[r²SCAN] h-ScN: volume per atom = 13.5 Å³/atom; vs measured: ScN (Fm-3m): volume 11.39 Å³/atom (diffraction)
[optB88-vdW] scandium aluminum gallium oxide Sc2AlGaO6 (space group Cm), -2.4% biaxial strain in the (010) plane (remark: doubtful): direction-averaged hole mass mh (harmonic mean) = 1.700 m₀
[PBE] Mo-Mn compound MoMn (space group P4/mmm): electronic DOS in a window of about ±0.4 eV centered on the Fermi energy = 1.284 states/eV per atom, maximum local spin moment = 0.983 μB
[PBE] hafnium niobium carbide HfNbC2 (space group P4/mmm), -1.6% biaxial strain in the (100) plane (remark: without LO-TO splitting): highest-frequency Γ mode without LO–TO splitting = 653 cm^-1
[MEAM (force field)] Fe-Ni compound Fe2Ni (space group C2/m), -0.5% biaxial strain in the (001) plane: strain energy per atom = 0.389 meV atom⁻¹, mean in-plane normal stress in the tension-positive convention = -1.075 GPa
[PBE] Ta2O5 (space group Cmmm), +3% uniaxial strain along [100]: direction-averaged hole mass mh (harmonic mean) = 2.314 m₀, strain energy per atom = 9.473 meV atom⁻¹, σ (uniaxial, tension positive) = 7.352 GPa
[PET-OMAD-S (machine-learned potential)] Ga2AlNAs2 (space group I-4m2): volume per atom = 18.4 Å³/atom
[PBE0@PBE] Mo2S3Se (space group P21/m): calculated lowest direct bandgap = 2.466 eV
[LDA] Ta2VC3 (space group Immm): electronic DOS in a window of about ±0.2 eV centered on the Fermi energy = 0.415 states/eV per atom
[PBE] B2 RuAl (space group Pm-3m), +2.4% uniaxial strain along [110], other dimensions held: mean distance to the closest neighbouring atom = 2.601 Å, shortest Ru nearest-neighbour distance = 2.601 Å, distance from Ru to its farthest first-shell neighbor = 2.643 Å
[PET-MAD-S 1.6 (machine-learned potential)] zinc-blende SiGe (space group F-43m): Voigt–Reuss–Hill shear modulus = 47.43 GPa, Young's modulus (Voigt–Reuss–Hill average) = 118.3 GPa, energy relative to the P63mc phase = -13.53 meV atom⁻¹
[MACE-MPA-0+D3(BJ) (machine-learned potential)] CdSnO3 (space group C2/m): volume per atom = 14.1 Å³/atom
[PBE] ordered Hf0.5Zr0.5N (space group P4/mmm), on the lattice of HfTiN2: mean distance to the closest neighbouring atom = 2.204 Å, average distance from the Zr site to its 6 nearest neighbors = 2.208 Å
[PBEsol] Al2SbCl (space group R-3m): mass per unit volume = 3.774 g/cm³, mean distance to the closest neighbouring atom = 2.825 Å, a-axis length = 4.136 Å, c-axis lattice parameter = 18.81 Å, average distance from the Al site to its 6 nearest neighbors = 2.859 Å
[PBE] ordered Hf0.25Ti0.75 (space group Imm2), -1.2% uniaxial strain along [100]: electronic DOS in a window of about ±0.2 eV centered on the Fermi energy = 1.043 states/eV per atom, average electron speed at the Fermi level = 2.651 10⁵ m/s
[PBEsol] tantalum molybdenum nitride TaMoN2 (space group P-6m2): electronic DOS in a window of about ±0.2 eV centered on the Fermi energy = 0.457 states/eV per atom, average electron speed at the Fermi level = 4.778 10⁵ m/s
[rSCAN] magnesium zirconium tin oxide Mg2ZrSnO6 (space group Fm-3m): average electron effective mass = 0.31 m₀
[LDA] CoAl (space group R-3m): electronic DOS in a window of about ±0.2 eV centered on the Fermi energy = 0.918 states/eV per atom, average electron speed at the Fermi level = 2.563 10⁵ m/s, spin polarisation of the electronic states near the Fermi level = -39.33 %, maximum local spin moment = 1.249 μB
[HSE06] vanadium nickel telluride VNi3Te8, isolated sheet, +2.25% biaxial strain in its plane: calculated band gap Eg = 0.00 eV
[PET-MAD-S 1.6 (machine-learned potential)] BiAsSeTe2, isolated sheet: enthalpy of formation = -0.15 eV/atom
[LAK] magnesium lanthanum oxide MgLa2O4 (space group I4/mmm), -0.8% biaxial strain in the (001) plane: strain energy per atom = 1.689 meV atom⁻¹, mean in-plane normal stress in the tension-positive convention = -2.031 GPa
[GW (G0W0 from PBEsol)] SnGeSi2O8 (space group P2/m), +3% uniaxial strain along [010]: calculated lowest direct bandgap = 3.942 eV
[PBEsol] Zn4SSeTe2 (space group R3m): average electron effective mass = 0.09 m₀
[PBEsol] L21-TiNi2Al: electronic DOS in a window of about ±0.2 eV centered on the Fermi energy = 0.855 states/eV per atom, average electron speed at the Fermi level = 3.083 10⁵ m/s, Voigt–Reuss–Hill shear modulus = 71.22 GPa, Young's modulus (Voigt–Reuss–Hill average) = 188.9 GPa, elastic tensor component C11 = 233.5 GPa, elastic tensor component C12 = 154.6 GPa; vs measured: TiNi2Al (phase not stated): Young's modulus 262.3 GPa (reaction phase in brazed joint, nanoindentation)